First-principles data

Calculations on CuFeO₂ (C2/m) with DFT-PBEsol yield a volume of 10.9 Å3/atom. Experimentally, CuFeO2 (R-3m) has a volume of 11.41 Å³/atom (diffraction).
Calculations on C15 Co₂Y (-1.6% biaxial strain in the (111) plane) with MACE-MPA-0 (machine-learned potential) yield a volume of 15.2 Å3/atom. When unstrained Co2Y (Fd-3m) is measured, the volume is 15.65 Å³/atom (diffraction).
Calculations on TaTiRu3Co3 (P-4m2) with DFT-PBEsol yield a volume of 12.8 Å3/atom.
With DFT (LDA), we obtain for 1T-S₂V (at 1.5 GPa) a volume of 15.2 Å3/atom.
Calculations on RbBe4As3 (P4/mmm) with DFT-r2SCAN yield a volume of 18.1 Å3/atom.
With MACE-MPA-0 (machine-learned potential), we obtain for AuIn (Pnma) (+3.6% uniaxial strain along [100]) a volume of 22.2 Å3/atom.
With Stillinger-Weber (force field), we obtain for ordered Hg₀.₃₇₅Zn₀.₆₂₅S₀.₇₅Te₀.₂₅ (P3m1) (-1% uniaxial strain along [0001]) a volume of 23.8 Å3/atom.
With MACE-MPA-0 (machine-learned potential), we obtain for Zr3Mn2Pd (P4/mmm) a volume of 17.2 Å3/atom.
With DFT-PBEsol, we obtain for HfMo₇ (P4/mmm) a volume of 15.8 Å3/atom.
With PET-MAD-S 1.6+D3(BJ) (machine-learned potential), we obtain for C₅H₄N₂O₃S₂ (P1̄) (at 2 GPa) a volume of 10.0 Å3/atom. As measured, C5H4N2O3S2 (P-1) at ambient pressure has a volume of 11.38 Å³/atom (293 K, diffraction).
With DFT-PBEsol, we obtain for Ga₂Hf₅N₃ (R3̄m) a volume of 14.3 Å3/atom.
Calculations on tetragonal scheelite BiO₄V (-2% uniaxial strain along [001]) with DFT-PBEsol yield a volume of 12.5 Å3/atom. Measurements on unstrained BiO4V (Pbcn) find a volume of 13.51 Å³/atom (diffraction).
With SOGGA, we obtain for InSb (P4₂/mnm) a volume of 36.3 Å3/atom. Measurements on InSb (F-43m) find a volume of 33.85 Å³/atom (diffraction).
Calculations on As₂BaZn₂ (P3̄m1) with DFT-PBEsol yield a volume of 23.4 Å3/atom. Measurements on As2BaZn2 (Pnma) find a volume of 23.19 Å³/atom (diffraction).
Calculations on TiRuAl2 (F-43m) (+2.25% biaxial strain in the (111) plane) with DFT-r2SCAN yield a volume of 14.8 Å3/atom.
With DFT-PBEsol, we obtain for In6WO12 (R-3) a volume of 12.4 Å3/atom. As measured, it has a volume of 12.19 Å³/atom (diffraction).
With DFT-PBEsol, we obtain for BCo₆Hf₂ (Fm3̄m) (-0.75% biaxial strain in the (001) plane) a volume of 11.3 Å3/atom.
With DFT-r2SCAN, we obtain for ordered In₀.₂Al₀.₈As₀.₈Sb₀.₂ (R3m) (-1% biaxial strain in the (0001) plane) a volume of 24.8 Å3/atom.
Calculations on La₂MgO₆Zr (R3̄) (+0.5% biaxial strain in the (0001) plane) with DFT-HSE06 yield a volume of 13.2 Å3/atom.
With DFT-HSE06, we obtain for CrZn₃ (I4/mmm) a volume of 15.2 Å3/atom.
Calculations on t-HfO₂ with rev-vdW-DF2 yield a volume of 10.9 Å3/atom. Experimentally, HfO2 (P21/c) has a volume of 11.53 Å³/atom (diffraction).
Calculations on HfSe₆VZr (P3m1) with PET-OMat-S (machine-learned potential) yield a volume of 24.5 Å3/atom.
Calculations on Rb2TeO2F4 (I4/m) (-0.75% uniaxial strain along [100]) with DFT-PBEsol yield a volume of 19.1 Å3/atom.
Calculations on Co3Ni4Pt (P2/m) with EAM (force field) yield a volume of 11.3 Å3/atom.
With vdW-DF3-opt1, we obtain for Hf₃Se₂Te₄ (P3̄m1) a volume of 27.6 Å3/atom.
Calculations on C₄H₂N₁₀O₇ (Pc) (at 3 GPa) with HSE06+D3(BJ) (remark: doubtful: the cell isn't fully relaxed) yield a volume of 9.7 Å3/atom. Experimentally, C4H2N10O7 (Pc) at ambient pressure has a volume of 10.80 Å³/atom (173 K, diffraction).
Calculations on Sr3Hf2S7 (I4/mmm) with DFT-PBEsol yield a volume of 24.4 Å3/atom.
With DFT-r2SCAN, we obtain for N₄Nb₂TaV (Pmm2) a volume of 10.3 Å3/atom.
Calculations on MoNb₃Ru₂ (P4/mmm) with MS0 yield a volume of 16.0 Å3/atom.
With DFT-PBEsol, we obtain for WO3 (Pbcn) a volume of 13.7 Å3/atom. In the lab, WO3 (P21/c) shows a volume of 13.24 Å³/atom (diffraction).
Calculations on InNi₂Pd (P4/mmm) with DFT-r2SCAN yield a volume of 13.9 Å3/atom.
With DFT-r2SCAN, we obtain for VW (Cmmm) a volume of 14.6 Å3/atom.